Computed values

D03 Fe3Ge, ferromagnetically ordered by RPA@PBEsol (remark: doubtful: it includes the strain energy of another functional's geometry) → ΔE_f -0.08 eV per atom
Zr3O (space group R-3c), +3% biaxial strain in the (11-20) plane by r²SCAN → strain component in the direction normal to (11-20) -3.366 %
TiSSe (space group I212121, #24) by GW (G0W0 from PBE) → theoretical band gap 2.20 eV
Ba5SrTi4O14 (space group Amm2), at 3 GPa by PBEsol+U → average electron effective mass 0.66 m0
scandium gallium oxide (ScGaO3) (space group R-3, #148), using the ScAlO3 cell parameters by MACE-MPA-0 (machine-learned potential) → lowest zone-center optical phonon frequency (negative if imaginary) 170.6 1/cm
potassium samarium oxide (KSmO2) (space group R-3m, #166), uniaxial strain ε = +1.5% along [11-20] by CHGNet 0.3.0 (machine-learned potential) → strain energy 1.696 meV/atom, uniaxial stress σ (positive in tension) 1.984 GPa
Co7Ni5 (space group Pmm2), +2% uniaxial strain along [001] by EAM (force field) → strain energy 1.506 meV/atom, uniaxial stress σ (positive in tension) 2.202 GPa
cesium potassium molybdenum bromide (CsKMoBr6) (space group F-43m, #216), using the CsKUBr6 cell parameters by PBEsol → magnetic moment 0.22 μ_B/atom
neptunium chloride (NpCl3) (space group P63/m, #176) by PBEsol → cell volume per atom 24.2 Å^3/atom [expt.: volume = 25.36 Å³/atom (diffraction)]
barium gold phosphide (BaAuP) (space group I-4m2, #119) by PBEsol → elastic modulus C33 134.6 GPa, elastic modulus C44 26.55 GPa, Poisson's ratio (Voigt–Reuss–Hill average) 0.298, longitudinal wave velocity of the polycrystalline aggregate 3.647 km/s, polycrystalline shear wave velocity 1.955 km/s, elastic-constant Debye temperature T_D 223.0 K
strontium tantalum oxide (SrTa2O6) (space group P-31m, #162), (10-10) in-plane biaxial strain of +2.4%, no out-of-plane cell relaxation by MS0 → average electron effective mass 2.53 m0
rhombohedral double perovskite TaBiBa2O6 by HSE06 → theoretical smallest valence-to-conduction band gap at the same k-point 3.638 eV, median energy of optical excitations 8.569 eV [expt.: TaBiBa2O6 (R-3): band gap = 3.2 eV (film, 40 nm, optical absorption)]
PtTiS2Se2 (space group P-3m1, #164) by rev-vdW-DF2 → modulus of rigidity (Hill average) 25.75 GPa, E_VRH 64.51 GPa, elastic modulus C11 129.9 GPa, elastic modulus C12 40.08 GPa, elastic modulus C13 22.38 GPa, elastic modulus C33 38.18 GPa
yttrium nickel silicide (YNi3Si2) (space group P6/mmm, #191) by HSE06 → K_0 163 GPa
titanium iridium germanide (TiIrGe) (space group P-6m2, #187) by HSE06 → ΔE_f -0.82 eV per atom
Ta2Au9Ni (space group P4/mmm) by EAM (force field) (remark: doubtful: it relaxed to a cell whose proportions differ from the given one's by over 8%) → elastic modulus C11 148.1 GPa, elastic modulus C12 166.4 GPa, elastic modulus C13 153.9 GPa, elastic modulus C33 167.0 GPa, elastic modulus C44 44.27 GPa